DFT results

CdO [Fm-3m] by hybrid DFT (HSE06) => calculated lowest direct band-gap energy E_dir 2.150 eV; vs expt.: smallest direct gap = 2.35 eV (295 K)
AgHg2GaTe4 [I-42m, #121] by PET-OMat-S (machine-learned potential) (remark: without LO-TO splitting) => highest Γ-point phonon frequency 180 cm-1
Co10TiAl [Imm2, #44] by PET-OMat-S (machine-learned potential) => formation energy from the elements -0.12 eV/atom
monoclinic BaCO3, at 8 GPa by DFT (r2SCAN) => static relative permittivity 9.1; vs expt.: BaCO3 (phase not stated) at ambient pressure: static permittivity = 8.53 (291 K, at 0.2 MHz)
ZrRhCuSi2 [I-4m2, #119] by DFT-PBEsol => minimum optical phonon frequency ω_min at the Γ point (imaginary modes negative) 116.6 cm-1, ab-plane electron-phonon resistivity at 300 K 32.58 uOhm cm, c-axis electron-phonon resistivity at 300 K 26.35 uOhm cm, e-ph coupling constant 0.319, electron mean free path λ (300 K) 6.384 nm
Al2CO [I-42d, #122] by MACE-MPA-0 (machine-learned potential) => minimum optical phonon frequency ω_min at the Γ point (imaginary modes negative) 246.0 cm-1
CaPtSiGe2 [I4mm, #107], +2.4% biaxial strain in the (110) plane, other dimensions held by PBEsol+SOC => calculated band gap 0.00 eV
NaAg3HfS4 [P-43m, #215], +1.12% shear strain between [001] and [110] by HSE12s => calculated band gap 2.49 eV
Mg2NCl [R-3m, #166] by optB88-vdW (remark: doubtful: it includes the strain energy of another functional's geometry) => formation energy from the elements -1.43 eV/atom
Ag2GaBSe2S2 [C2, #5] by DFT-PBEsol => frequency of the highest optical mode at Γ in the computed cell 625.3 cm-1, ΔH_mix relative to Ag2GaBS4 (I-4) and Ag2GaBSe4 (I-4) 2.123 meV/atom, harmonic average of the effective mass of holes over crystal directions 0.680 mₑ
alpha-BiB3O6 by hybrid DFT (HSE06) => calculated band gap 5.27 eV; vs expt.: band gap = 4.55 eV (single crystal)
CdSn2Te2Se [C2], on the lattice of PbSn2Te2Se by DFT (r2SCAN) => average nearest-neighbor distance ⟨d_NN⟩ 2.885 angstrom, ⟨d⟩ from the Cd site to its 6 NNs 3.094 angstrom
cubic ReO3, at 3 GPa by DFT-PBEsol => near-Fermi-level density of states (DOS, window half-width ≈ 0.2 eV) 0.209 states/eV per atom, average Fermi velocity 9.061 10⁵ m/s, isotropically averaged Drude plasma energy 5.892 eV, direction-averaged ρλ 12.82 10⁻¹⁶ Ω m²; vs expt.: ReO3 (Pm-3m) at ambient pressure: plasma energy = 5.5 eV
K2NaTaO8 [I-42m, #121] by AM05 => mean atomic volume 14.2 A^3/atom
Sb4O4TeS [Cmmm, #65] by DFT (r2SCAN) => near-Fermi-level density of states (DOS, window half-width ≈ 0.2 eV) 0.060 states/eV per atom
PtZnAg2 [P-6m2] by DFT-PBEsol => formation energy from the elements -0.05 eV/atom
KLaSi2O6 [Fm-3m] by DFT-PBEsol => θ_D^el 802.8 K
InAlO3 [R3m], at 3 GPa by DFT (LDA) => calculated band gap 2.49 eV
BaCaBeSb2 [Cmc21] by r2SCANh+SOC => calculated band gap 0.65 eV
LaCuOTe [P4/nmm, #129] by DFT-PBEsol (remark: without LO-TO splitting) => highest Γ-point phonon frequency 403 cm-1
Mg2ScTaO6 [R3], +1.5% biaxial strain in the (0001) plane by hybrid DFT (HSE06) => calculated band gap 6.11 eV
BaNiPF [P4/nmm, #129], +1.6% biaxial strain in the (001) plane by DFT (r2SCAN) => mean atomic volume 19.0 A^3/atom
TaNb2S6 [Cm] by rVV10 => formation energy from the elements -1.16 eV/atom
MnP-type WP [Pnma], +2% uniaxial strain along [100], other dimensions held by DFT (LDA) => near-Fermi-level density of states (DOS, window half-width ≈ 0.2 eV) 0.452 states/eV per atom
CoNiCuAl3 [P3m1, #156] by DFT (r2SCAN) => formation energy from the elements -0.47 eV/atom
TaRhNiAu [I-4m2, #119] by r2SCAN+rVV10 => formation energy from the elements -0.33 eV/atom
MgGeN2 [R3m, #160] by DFT-PBEsol (remark: doubtful: the gap is so narrow that the bands may be inverted) => CBM effective mass 0.10 mₑ
Zr2Ru [I4/mmm, #139] by optB88-vdW => near-Fermi-level density of states (DOS, window half-width ≈ 0.2 eV) 0.932 states/eV per atom, average Fermi velocity 3.460 10⁵ m/s
In4PAsSb2 [R3m], at 1.5 GPa by r2SCANh+SOC => mean atomic volume 29.9 A^3/atom
MoV [Pm-3m] by HSEsol => mean atomic volume 13.8 A^3/atom
Ti7TaC4 [R3m, #160] by TM => formation energy from the elements -0.72 eV/atom
La4NiPt3Si4 [C2], at 1.5 GPa by hybrid DFT (HSE06) => calculated band gap 0.00 eV